Within GFN1-xTB (tight binding), rhombohedral NiCo3Si4 (R3) is found to have a volume per atom of 11.7 Å³/atom. orthorhombic Ba3Al2Si2 (Immm) (-0.5% biaxial strain in the (001) plane) was studied in DFT-r2SCAN, where its D(E) averaged from about 0.2 eV below to about 0.2 eV above EF equals 0.414 states/eV per atom, its energy relative to the unstrained structure equals 0.501 meV/atom and its half-trace of the in-plane stress tensor (compression negative) equals -0.409 GPa. orthorhombic Eu3MoC7 (Cmcm) was studied in PBE+U, where its volume per atom equals 15.3 Å³/atom. monoclinic SnGe2Si3N8 (Pm) was studied in r2SCAN0, where its computed VBM–CBM gap equals 4.96 eV. Within DFT (LDA), 2H-WS2 (P63/mmc) (remark: without LO-TO splitting) is found to have a highest optical phonon frequency at Γ of 443 cm⁻¹. When it is measured, the highest zone-centre phonon is 438.3 cm⁻¹ (powder, 300 K, infrared reflectance). Within TPSS, monoclinic Cd2YNbO6 (Cc) is found to have a computed VBM–CBM gap of 2.81 eV. Within DFT-PBE, tetragonal LiCaSb (P4/nmm) (remark: doubtful) is found to have a conduction-band effective mass of 0.18 m_e. monoclinic Sn2GeSiO8 (P2/m) was studied in DFT-HSE06, where its computed VBM–CBM gap equals 3.30 eV. Within DFT-PBE, η-Mo6Co6C is found to have a formation energy per atom of -0.06 eV/atom. tetragonal CaPbTi2O6 (P4mm) (at 7.5 GPa) was studied in DFT-PBE, where its ε(0) equals 343.3. As measured, Ca0.50Pb0.50TiO3 (alloy) has a static permittivity of 525 (298 K, approximate, ~80 nm thick polycrystalline film). Within DFT-HSE06, trigonal Cu2AlGaO4 (P-31m) (remark: doubtful: it includes the strain energy of another functional's geometry) is found to have an energy relative to the P-3m1 ordering of -4.297 meV/atom. Within DFT-PBE, rhombohedral CrGaO3 (R32) is found to have a maximum spin magnetic moment on a single atom of 2.945 μB. Sn2GePb5 (Pmm2) (+3% biaxial strain in the (001) plane) was studied in DFT-PBE, where its D(E) averaged from about 0.2 eV below to about 0.2 eV above EF equals 0.243 states/eV per atom, its energy relative to the unstrained structure equals 7.468 meV/atom and its half-trace of the in-plane stress tensor (compression negative) equals 0.990 GPa. Within DFT (LDA), orthorhombic GeSb2Se2Te2 (Imm2) (remark: doubtful: it includes the strain energy of another functional's geometry) is found to have a formation energy per atom of -0.05 eV/atom. trigonal GaAl2 (P-3m1) (+1.2% biaxial strain in the (0001) plane) was studied in PET-OMat-S (machine-learned potential) (remark: without LO-TO splitting), where its highest optical phonon frequency at Γ equals 274 cm⁻¹. Within DFT-PBE, KNbSe3 (R3m) is found to have a D_calc of 4.359 g/cm³, a nearest-neighbor distance averaged over all atoms of 2.648 Å, an a of 7.266 Å, a c-axis lattice parameter of 9.221 Å and an average Se-site bond length (first coordination sphere) of 2.402 Å.